{"formula": "rhombohedral HgSnCl6", "sg": "R-3", "xc": "optB88-vdW", "V/N [Å^3/atom]": 25.6}
{"formula": "tetragonal NbRuSi", "sg": "P4/nmm", "xc": "TPSS", "V/N [Å^3/atom]": 15.2}
{"formula": "triclinic Al4Te3SeAt4", "sg": "P1", "xc": "HSE06+D3(BJ)", "V/N [Å^3/atom]": 33.7}
{"formula": "orthorhombic magnesium tin nitride", "xc": "PET-OMAD-S+D3(BJ) (machine-learned potential)", "V/N [Å^3/atom]": 13.6}
{"formula": "K2TeBr4I2", "sg": "I4/m", "case": "+1.5% biaxial strain in the (001) plane", "xc": "r²SCAN", "V/N [Å^3/atom]": 38.1}
{"formula": "tetragonal BaSrCa2Sb2O", "sg": "I4mm", "case": "-3.6% equibiaxial strain in (001)", "xc": "GGA-PBEsol", "V/N [Å^3/atom]": 27.0}
{"formula": "trigonal MgHg5S3Se3", "sg": "P3m1", "xc": "r2SCAN-L", "V/N [Å^3/atom]": 27.8}
{"formula": "CuInTe2", "sg": "I-42d", "xc": "r²SCAN", "V/N [Å^3/atom]": 30.3, "observed": "volume = 29.33 Å³/atom (diffraction)"}
{"formula": "CsRb2At3", "sg": "P-3m1", "xc": "AM05", "V/N [Å^3/atom]": 58.4}
{"formula": "tetragonal Pt4Pd3Si", "sg": "I4/mmm", "xc": "GGA-PBEsol", "V/N [Å^3/atom]": 14.5}
{"formula": "B2 iron monosilicide", "xc": "r²SCAN", "V/N [Å^3/atom]": 10.1}
{"formula": "orthorhombic La2AuAg3", "sg": "Pmm2", "case": "at 3 GPa", "xc": "r²SCAN", "V/N [Å^3/atom]": 23.4}